Mn3Al2Ge4O14 in P321 was studied in PBE+U, where its mean atomic volume equals 11.6 Å3/atom.
WCrO4 in Cmmm (+1.5% uniaxial strain along [001]) was studied in DFT (PBE), where its mean atomic volume equals 10.8 Å3/atom.
In the lab, unstrained MgTiO3 (R-3) shows a volume of 10.25 Å³/atom (diffraction). Within r2SCAN meta-GGA, magnesium titanate in C2/m (biaxial ε$_∥$ = +1%, (001) plane) is found to have a mean atomic volume of 10.6 Å3/atom.
Within r2SCAN+D3(BJ), Sn$_3$ZrS$_4$Se$_4$ in P-3m1 is found to have a mean atomic volume of 24.5 Å3/atom.
Ge$_5$Si$_9$ in R3m was studied in PET-MAD-S 1.6 (machine-learned potential), where its mean atomic volume equals 21.0 Å3/atom.
Experiment gives unstrained YNbO4 (C2/c) a volume of 12.36 Å³/atom (diffraction). yttrium niobate in P2$_1$/c (uniaxial strain ε = -2.4% along [001]) was studied in DFT (PBE), where its mean atomic volume equals 13.2 Å3/atom.
Within GFN1-xTB (tight binding), Si$_2$GeSn in Cm (uniaxial strain ε = -2.4% along [100]) is found to have a mean atomic volume of 24.0 Å3/atom.
Y$_2$ScAlN$_4$ in R-3m was studied in DFT (PBEsol), where its mean atomic volume equals 12.0 Å3/atom.
Within DFT (PBEsol), FeCoPtNi in Pmmm (-1% biaxial strain in the (001) plane) is found to have a mean atomic volume of 11.9 Å3/atom.
Experiment gives GeSe (Pnma) a volume of 22.91 Å³/atom (diffraction). Within CHGNet 0.3.0 (machine-learned potential), rock-salt GeSe in Fm-3m is found to have a mean atomic volume of 22.7 Å3/atom.
Within DFT (PBEsol), Hg4S3Te in I-42m (+2.4% biaxial strain in the (001) plane) is found to have a mean atomic volume of 27.9 Å3/atom.
Within CHGNet 0.3.0 (machine-learned potential), Si$_3$Ge$_5$ in P-43m (biaxial ε$_∥$ = +1%, (001) plane) is found to have a mean atomic volume of 22.6 Å3/atom.
PZT 50/50 in Amm2 (uniaxial strain ε = +2% along [010]) was studied in PET-OMat-S (machine-learned potential), where its mean atomic volume equals 14.3 Å3/atom.
Within DFT (PBE), Zn$_3$InGaO$_6$ in R3m (15 GPa) is found to have a mean atomic volume of 11.2 Å3/atom.
CdHgZn$_2$Se$_4$ in P3m1 (biaxial ε$_∥$ = +1%, (11-20) plane) was studied in RPBE, where its mean atomic volume equals 28.8 Å3/atom.
NiAgCu$_2$ in R3m was studied in MACE-MPA-0 (machine-learned potential), where its mean atomic volume equals 13.4 Å3/atom.
Measurements on unstrained AlN (P63mc) find a volume of 10.43 Å³/atom (diffraction). wurtzite aluminum nitride (biaxial ε$_∥$ = +1.6%, (10-10) plane) was studied in DFT (PBEsol), where its mean atomic volume equals 10.7 Å3/atom.
Hf$_3$ZrO$_8$ in Cmmm (10 GPa) was studied in DFT (PBEsol), where its mean atomic volume equals 10.3 Å3/atom.
Within DFT (PBEsol), LuAlSi$_2$O$_7$ in C2/c is found to have a mean atomic volume of 11.3 Å3/atom.
Within AM05, HgBe$_3$S$_3$Se in P3m1 is found to have a mean atomic volume of 17.4 Å3/atom.
Within GFN1-xTB (tight binding), W$_4$S$_5$Se$_3$ in Pm (Pm ordering, 45% unlike pairs) is found to have a mean atomic volume of 17.7 Å3/atom.
Within DFT-LDA, 1T-HfSe2 in P-3m1 is found to have a mean atomic volume of 23.0 Å3/atom.
Within PBE+D3(BJ), orthorhombic lithium magnesium nitride is found to have a mean atomic volume of 10.3 Å3/atom.
NdNi4C4 in #86 was studied in DFT (PBE), where its mean atomic volume equals 10.6 Å3/atom.